Simulation summary

Al3 Co1 (P4/mmm, no. 123) was studied in WC (remark: doubtful: it includes the strain energy of another functional's geometry), where its formation enthalpy equals -0.2 eV per atom. When Al3 Co1 (phase not stated) is measured, the formation enthalpy is -36.4 kcal/mol, or -0.395 eV/atom (298 K).

Gd3 Ni3 Sb4 (Fdd2, no. 43) was studied in PBE+U, where its formation enthalpy equals -0.8 eV per atom.

Co1 Fe2 (Fmmm, no. 69) was studied in r²SCAN (remark: doubtful: it includes the strain energy of another functional's geometry), where its formation enthalpy equals -0.1 eV per atom.

Al2 Bi2 Eu1 O7 (R32, no. 155) was studied in PBE+U, where its formation enthalpy equals -2.6 eV per atom.

Within GGA-PBE, Hf1 O4 Si1 (Cmmm, no. 65) is found to have a formation enthalpy of -2.9 eV per atom. When Hf1 O4 Si1 (I41/amd) is measured, the formation enthalpy is -2050 kJ/mol (powder, 298 K, drop solution calorimetry).

Pb1 Sb1 Zn2 (Pm, no. 6) was studied in MACE-MPA-0 (machine-learned potential) (remark: doubtful), where its formation enthalpy equals 0.1 eV per atom.

Ru3 W2 (R-3m, no. 166) was studied in revTPSS (remark: doubtful: it includes the strain energy of another functional's geometry), where its formation enthalpy equals 0.2 eV per atom.

AuCu3-type YIn3 (Pm-3m, no. 221) was studied in GGA-PBEsol, where its formation enthalpy equals -0.5 eV per atom.

Au6 Ga1 Si2 (P-62m, no. 189) was studied in PET-OMat-S (machine-learned potential), where its formation enthalpy equals 0.1 eV per atom.

Bi1 Li1 O3 (C2/c, no. 15) was studied in LDA (remark: doubtful: it includes the strain energy of another functional's geometry), where its formation enthalpy equals -1.5 eV per atom.

Within GGA-PBE, wurtzite ZnO is found to have a formation enthalpy of -1.4 eV per atom. In the lab, it shows a formation enthalpy of -83.17 kcal/mol (powder, 298 K, inactive, BET 0.5 m2/g).

Mo1 S4 W1 (P-6m2, no. 187) was studied in MACE-MPA-0+D3(BJ) (machine-learned potential), where its formation enthalpy equals -1.0 eV per atom.

Within SCAN, Ba2BiNbO6 (P4/mmm) (remark: doubtful: it includes the strain energy of another functional's geometry) is found to have a formation enthalpy of -2.6 eV per atom.

Within PET-MAD-S 1.6 (machine-learned potential), Ca1 Sb2 Si2 Zr1 (Imm2, no. 44) is found to have a formation enthalpy of -0.2 eV per atom.

As1 Ga1 In1 P1 (P3m1, no. 156) was studied in GGA-PBE, where its formation enthalpy equals -0.3 eV per atom.

Ga1 In6 Sb1 (P-6m2, no. 187) was studied in LDA+SOC (remark: doubtful: it includes the strain energy of another functional's geometry), where its formation enthalpy equals 0.1 eV per atom.

Hf1 O8 Ti2 W1 (Cmm2, no. 35) was studied in GGA-PBE (remark: doubtful: it includes the strain energy of another functional's geometry), where its formation enthalpy equals -2.8 eV per atom.

Within MACE-MPA-0 (machine-learned potential), Ba1 O6 Ru2 Sr1 (P4/mmm, no. 123) is found to have a formation enthalpy of -1.9 eV per atom.

Fe4CoMn (Pm) was studied in GGA-PBEsol, where its formation enthalpy equals 0.0 eV per atom.

Within SevenNet-0 (machine-learned potential), N4 Ta1 W3 (Pmm2, no. 25) is found to have a formation enthalpy of -0.4 eV per atom.

Ta10Ge3Si3 (Fmm2) was studied in r²SCAN (remark: doubtful: it includes the strain energy of another functional's geometry), where its formation enthalpy equals -0.5 eV per atom.

Within r²SCAN, Al3 As4 Ga1 (Pmm2, no. 25) is found to have a formation enthalpy of -0.2 eV per atom.

Within PET-OMAD-S (machine-learned potential), Si3C5 (P-43m) is found to have a formation enthalpy of 0.1 eV per atom.

Within GGA-PBE, Al2 In3 N1 Sb4 (R3m, no. 160) is found to have a formation enthalpy of 0.1 eV per atom.

Ag1 Co1 Ge2 (Pmn21, no. 31) was studied in GGA-PBEsol, where its formation enthalpy equals 0.0 eV per atom.

Lu1 O4 Ta1 (P21/c, no. 14) was studied in r2SCAN+rVV10 (remark: doubtful: it includes the strain energy of another functional's geometry), where its formation enthalpy equals -3.6 eV per atom.

As3 Bi2 Cl3 Sc2 (C2/m, no. 12) was studied in PBE+D3(BJ), where its formation enthalpy equals -1.0 eV per atom.

clinocervantite (SbO2) was studied in MACE-MPA-0 (machine-learned potential), where its formation enthalpy equals -1.6 eV per atom. In experiments on SbO2 (phase not stated), the formation enthalpy is -1.568 eV/atom (298 K).

Ge1 N8 Si5 (Pm, no. 6) was studied in revPBE (remark: doubtful: it includes the strain energy of another functional's geometry), where its formation enthalpy equals -0.8 eV per atom.

Within GGA-PBE, C2 Si1 Ti1 (P3m1, no. 156) is found to have a formation enthalpy of -0.2 eV per atom.

RuCu (P-6m2) was studied in PET-OMat-S (machine-learned potential), where its formation enthalpy equals 0.3 eV per atom.

Co1 Cu2 S4 Sn1 (Fmm2, no. 42) was studied in PET-OMat-S (machine-learned potential), where its formation enthalpy equals -0.3 eV per atom.